DFT results

crystal  space group  system  method  remark  maximum zone-center phonon frequency (no LO-TO splitting) [1/cm]  experimental value
HfTi2SiO8  Pmmm  -  SevenNet-l3i5 (machine-learned potential)  without LO-TO splitting  863  -
Cd2PI  R-3m  -  MACE-MPA-0 (machine-learned potential)  without LO-TO splitting  174  -
WTeO6  P4/mmm  -  PET-OMat-S (machine-learned potential)  without LO-TO splitting  895  -
InGa2As3  I-4m2  (001) plane strained biaxially by +2.4%  GFN1-xTB (tight binding)  without LO-TO splitting  227  -
ordered Cd0.5Zn0.5S  P3m1  -  Stillinger-Weber (force field)  without LO-TO splitting  448  -
W2TiSnS8  P-6m2  -  GFN1-xTB (tight binding)  doubtful: it relaxed to a cell whose proportions differ from the given one's by over 8%; without LO-TO splitting  424  -
gallium(III) nitride  -  constrained to the AlN lattice  DFT (PBE)  without LO-TO splitting  747  unstrained GaN (P63mc): highest zone-centre phonon = 692 cm⁻¹ (300 K, inelastic x-ray scattering)
β-trilithium nitride  -  -  PBEsol+D3(BJ)  without LO-TO splitting  656  -
InS  Pnnm  +3.6% biaxial strain in the (100) plane, other dimensions held  MACE-MPA-0 (machine-learned potential)  doubtful: it relaxed to a cell whose proportions differ from the given one's by over 8%; without LO-TO splitting  282  unstrained InS (Pnnm): highest zone-centre phonon = 317.6 cm⁻¹ (single crystal, 300 K, Raman scattering)
Cd2Zr2P3Cl3  C2/m  -  SevenNet-0+D3(BJ) (machine-learned potential)  without LO-TO splitting  341  -
SrAl2ZrO6  P4/mmm  -  MACE-MPA-0 (machine-learned potential)  without LO-TO splitting  820  -
InGa2Bi3  P3m1  -  PET-MAD-S 1.6 (machine-learned potential)  without LO-TO splitting  181  -
TiTaAl4  Amm2  -  PET-MAD-S 1.6 (machine-learned potential)  without LO-TO splitting  363  -
cubic PbTiO3  Pm-3m  -  DFT (PBE)  without LO-TO splitting  464  PbTiO3 (tetragonal, P4mm): highest zone-centre phonon = 794 cm⁻¹ (single crystal, A1(LO3) mode, Raman)
In4BSb5  R3m  -  PET-OMat-S (machine-learned potential)  without LO-TO splitting  501  -
beta-NiGa  -  -  DFT (PBEsol)  without LO-TO splitting  214  -
Sn2Si  P3m1  -  DFT (PBEsol)  without LO-TO splitting  329  -
ordered PdSe0.75S1.25  R3  -  PET-OMat-S (machine-learned potential)  without LO-TO splitting  427  -
In2GaAs3  I-4m2  -  PET-OMAD-S (machine-learned potential)  without LO-TO splitting  235  -
rock-salt scandium monosulphide  Fm-3m  (111) plane strained biaxially by +1.5%  DFT (PBE)  without LO-TO splitting  295  -
GeC3O8  C2  -  DFT (PBEsol)  without LO-TO splitting  1205  -
ZrGeSi2O8  P3m1  -  PET-OMat-S (machine-learned potential)  without LO-TO splitting  1183  -
SiGe  I-4m2  -2.4% biaxial strain in the (001) plane  RPBE  without LO-TO splitting  472  Si0.5Ge0.5 (diamond-type random alloy, Fd-3m): highest zone-centre phonon = 490 cm⁻¹ (film, 300 K, Raman scattering)
Ta2CoAl  Pmmm  -  PET-OMat-S (machine-learned potential)  without LO-TO splitting  346  -